DFT results

With AM05, we obtain for a neutral tin vacancy in Cd₃Sn₃WO₁₂ (R3, no. 146) (supercell size: 38 atoms) (remark: doubtful: the moment doesn't fit the electron count, so bands are partly filled on this k-mesh) a net spin magnetic moment per cell of 2.839 μ_B and a maximum site-projected spin moment of 0.515 μ_B.

With optB88-vdW, we obtain for TiCrP (P6̄2m, no. 189) a volume per atom of 12.8 Å³/atom. As measured, it has a volume of 12.96 Å³/atom (diffraction).

With HSEsol, we obtain for a (100)-cut slab of Rb₂NbO₃F (ca. 10 Å thick) a calculated direct band gap of 2.522 eV.

Calculations on a neutral indium vacancy (6-fold site) in CaMg₆In₄ (P6̄m2, no. 187) (relative to the pure elements, supercell of 33 atoms) with PET-OMat-S (machine-learned potential) yield a defect formation enthalpy ΔHf of 0.87 eV.

Calculations on a nanosheet of Ga₂TeS with hybrid DFT (HSE06) yield a calculated largest gap near EF of 1.756 eV and a calculated gap between the highest occupied and lowest unoccupied levels of 1.756 eV.

With hybrid DFT (HSE06), we obtain for a neutral barium vacancy in Ba₂CaPd₃Bi₄ (P4̄m2, no. 115) (supercell size: 30 atoms) an electronic density of states near the Fermi level (within about 0.4 eV) of 0.423 states/eV per atom.

Calculations on Sn substituting for Te in AgGaTe2 (I-42d) (1 in 16) with hybrid DFT (HSE06) yield a lattice parameter a of 6.376 Å, a unit-cell parameter c of 12.16 Å, a mean distance between the dopant and its 4 nearest neighbours of 2.731 Å and a lattice volume change on a per-atom basis of -0.079 %.

Calculations on a neutral nitrogen vacancy in TiNbWN₃ (P6̄, no. 174) (relative to the pure elements, supercell of 36 atoms) with DFT (r2SCAN) yield a defect formation enthalpy ΔHf of 4.52 eV.

Calculations on a substitutional indium impurity at the zinc site in CdZnTe₂ (R3m, no. 160) (1 out of 7) with r2SCAN0 (remark: doubtful: the k-mesh, or the interpolation on it, may be too coarse) yield a calculated largest gap near EF of 1.138 eV.

With hybrid DFT (HSE06), we obtain for a substitutional zinc impurity at the chromium site in C11b Cr₂Al (I4/mmm, no. 139) (1 out of 18) a substitution energy of -0.15 eV.

Calculations on a (110)-cut slab of MgCu₅ (parent-cubic {311} orientation, thickness of about 10 Å, with replacement of the outermost copper by palladium) with DFT-PBEsol (remark: doubtful) yield an electronic density of states near the Fermi level (within about 0.2 eV) of 0.358 states/eV per atom.

With hybrid DFT (HSE06), we obtain for the (11-20) surface of IrCo (P-6m2) (5.3 Å film) an electronic density of states near the Fermi level (within about 0.2 eV) of 0.399 states/eV per atom, a spin polarization ratio near the Fermi energy of -35.03 % and a maximum site-projected spin moment of 2.319 μ_B.

With BEEF-vdW, we obtain for a (11-20) film of PtPdNi2 (about 8 Å thick) a total magnetic moment per atom of 0.56 μ_B/atom.

Calculations on a (100)-cut slab of BaMgAu₂Zn (t ≈ 9 Å, outermost Au atoms replaced with Cd) with WC yield an electronic density of states near the Fermi level (within about 0.2 eV) of 0.577 states/eV per atom.

Calculations on P substituting for O (site 2 of 2) in GeO2 (I-4) (1 in 24) with SCAN yield a net spin magnetic moment per cell of 1 μ_B and a maximum site-projected spin moment of 0.388 μ_B.

Calculations on the (001) facet of Zr₂O (P4₂/mnm, no. 136) (6.5 Å thin film) with DFT-PBEsol yield an electronic density of states near the Fermi level (within about 0.2 eV) of 0.922 states/eV per atom.

With DFT-PBEsol, we obtain for W₅Al (C2/m, no. 12) a shear sound speed (polycrystalline) of 2.750 km s⁻¹ and a Debye temperature from elastic wave velocities of 366.6 K.

With hybrid DFT (HSE06), we obtain for Ca substituting for Ba (10-fold site) in Ba3Sn5 (Cmcm) (1 in 12) (remark: doubtful: it includes the strain energy of another functional's geometry) a substitution energy of 0.76 eV.

With hybrid DFT (HSE06), we obtain for the (0001) surface of Sc3Rh2 (P-3m1) (11.0 Å film) a workfunction of 2.85 eV.

With TASK, we obtain for Cu substituting for Si (site 2 of 3) in HP2-SiS2 (P21/c) (1 in 12) (remark: doubtful: the moment doesn't fit the electron count, so bands are partly filled on this k-mesh) a net spin magnetic moment per cell of 0.554 μ_B and a maximum site-projected spin moment of 0.108 μ_B.

With MACE-MPA-0 (machine-learned potential), we obtain for the (010) surface of Nb2Ni2GeSi (Pmc21) (14.2 Å film) a surface energy per unit area of 2.12 J/m2.

With DFT-PBEsol, we obtain for Ga2Al3P3Sb2 (Imm2) a hole eff. mass (directional harmonic avg.) of 0.332 m_e, a Voigt–Reuss–Hill shear modulus of 39.20 GPa, a Hill-averaged Young's modulus of 98.96 GPa, a Poisson's ratio (Hill) of 0.262 and an estimated Vickers hardness (empirical correlation) of 5.919 GPa.

Calculations on the (112̄0) facet of PdAuSnBi (P3m1, no. 156) (6.4 Å thin film) with BLYP (remark: doubtful: it includes the strain energy of another functional's geometry) yield a surface energy per unit area of 0.51 J/m2.

Calculations on Hf₆PtTe₂ (P6̄2m, no. 189) with DFT-PBEsol yield a lowest ω_opt(Γ) (< 0 if imaginary) of 73.91 cm^-1.

With DFT (r2SCAN), we obtain for a substitutional indium impurity at the tantalum site in rock-salt tantalum monocarbide (Fm3̄m, no. 225) (1 out of 27) a substitution energy of 4.77 eV.

With DFT (r2SCAN), we obtain for a substitutional zinc impurity at the cobalt site in CrMn₂Co (Fm3̄m, no. 225) (1 out of 8) (remark: doubtful) a substitution energy of 0.52 eV.

Calculations on CaLa₂Zn (P4/mmm, no. 123) with rev-vdW-DF2 yield an electronic density of states near the Fermi level (within about 0.4 eV) of 1.203 states/eV per atom.

Calculations on Pd₂Au₄In₃ (C2/c, no. 15) with DFT-PBEsol (remark: without LO-TO splitting) yield a maximum zone-center phonon frequency (no LO-TO splitting) of 173 cm^-1.

With DFT (r2SCAN), we obtain for a neutral interstitial hydrogen atom in GaAlBi₂ (R3m, no. 160) (supercell size: 28 atoms) a largest atomic shift in the host crystal of 0.529 Å.

With HSE12s, we obtain for P substituting for S (site 3 of 3) in La3NiAlS7 (P63) (1 in 28) (remark: not the ground state) a calculated gap between the highest occupied and lowest unoccupied levels of 1.439 eV, a net spin magnetic moment per cell of 9 μ_B and a maximum site-projected spin moment of 1.688 μ_B.

With DFT (r2SCAN), we obtain for Nb₄CoIr₃ (Pm, no. 6) an electronic density of states near the Fermi level (within about 0.4 eV) of 0.645 states/eV per atom.

Calculations on Zn₄SSe₂Te (Amm2, no. 38) with vdW-DF-C09 yield an electron effective mass m* of 0.12 m_e.